Computed values

| compound | symmetry | case | experiment | functional | V/N [Å³/atom] |
|---|---|---|---|---|---|
| In3GaP2As2 | Cm | +3% biaxial strain in the (001) plane | - | PET-OMAD-S (machine-learned potential) | 26 |
| tetragonal W2CaBaS6 | #123 | - | - | PBE | 22 |
| monoclinic NbTi2Zr2N5 | #12 | - | - | PET-MAD-S 1.6 (machine-learned potential) | 11 |
| tetragonal Zn3CdS2Te2 | #115 | biaxially strained by +0.8% in the (001) plane | - | LDA | 24 |
| ZrTiS4 | R-3m | - | - | MACE-MPA-0 (machine-learned potential) | 17 |
| cubic CdNa6Br8 | #225 | - | - | r2SCAN+D3(BJ) | 27 |
| tetragonal Nb3Ta2CN4 | #139 | - | - | PBEsol | 11 |
| monoclinic NiCoRu2Si8 | #8 | - | - | PBEsol | 14 |
| spinel cadmium aluminum oxide | #227 | -1.6% [001] uniaxial strain | - | LDA | 10 |
| Si3Sn | P-4m2 | +0.8% biaxial strain in the (001) plane | - | PBE | 24 |
| rhombohedral Al3AuHf2 | #166 | - | - | vdW-DF-cx | 17 |
| cubic trigermanium tetranitride | #220 | - | - | PBEsol | 11 |
| TaCo3 | P3m1 | at 5 GPa | TaCo3 (Pm-3m) at ambient pressure: volume = 12.36 Å³/atom (diffraction) | PBEsol | 12 |
| tetragonal MgGeSi2P4 | #82 | - | - | PBEsol | 20 |
| orthorhombic zirconium titanate | #65 | biaxially strained by -2.4% in the (100) plane | - | rigid-ion Morse (force field) | 11 |
| WFeBa2O6 double perovskite | #225 | - | volume = 13.46 Å³/atom (diffraction) | PET-OMat-S (machine-learned potential) | 14 |
| NbSi3C4 | P3m1 | - | - | PBE | 11 |
| rutile GeO2 | P42/mnm | +0.5% biaxial strain in the (001) plane | unstrained GeO2 (P42/mnm): volume = 9.26 Å³/atom (diffraction) | rigid-ion Morse (force field) | 9 |
| Mn3PtRu2Sb3 | P3m1 | - | - | PET-OMat-S (machine-learned potential) | 19 |
| zinc-blende SnGe | - | - | - | PET-MAD-S 1.6 (machine-learned potential) | 29 |
| hexagonal Zn2TeSe | #187 | - | - | SevenNet-l3i5 (machine-learned potential) | 32 |
| tetragonal WNb | #141 | biaxially strained by -2% in the (110) plane | - | PBE | 17 |
| B4 magnesium monoxide | - | - | MgO (Fm-3m): volume = 9.35 Å³/atom (300 K, diffraction) | PBE+D3(BJ) | 12 |
| trigonal Ga3B3N5As | #156 | - | - | PBE+D3(BJ) | 10 |